First-principles data

At the r2SCAN+rVV10 level, K$_{3}$N$_{2}$F$_{9}$ in R32 shows a net spin moment of 0.0 μB per atom. At the r2SCAN+rVV10 level, Si$_{3}$O$_{5}$(OH)$_{2}$ in C2/c shows a density of 2.38 g cm⁻³, a decomposition energy ΔE$_{d}$ (compound minus competing phases) of 23 meV per atom and an E$_{coh}$ of 5.79 eV atom⁻¹. Experimentally, Si3O5(OH)2 (silhydrite) has a density of 2.141 g/cm³. According to r2SCAN+rVV10, NbS$_{2}$Cl$_{2}$ in C2/m has a volume of 22 Å³/atom. In experiments on it, the volume is 21.75 Å³/atom (diffraction). According to r2SCAN+rVV10, RbPCl6 in R-3m, no. 166 has a density of 2.53 g cm⁻³, a decomposition energy ΔE$_{d}$ (compound minus competing phases) of 40 meV per atom and an E$_{coh}$ of 2.69 eV atom⁻¹. According to GGA-PBE, CeNi$_{2}$ in Imma has a formation energy from the elements of -0.3 eV atom⁻¹. According to r2SCAN+U, CeMgF6 in R-3 has a density of 3.67 g cm⁻³. At the r2SCAN+rVV10 level, HfBO in P$\bar{3}$m1 shows a volume of 12 Å³/atom. According to r²SCAN, Cs$_{2}$ScRe(CN)$_{6}$ in Fm$\bar{3}$m has a formation energy from the elements of -0.5 eV atom⁻¹.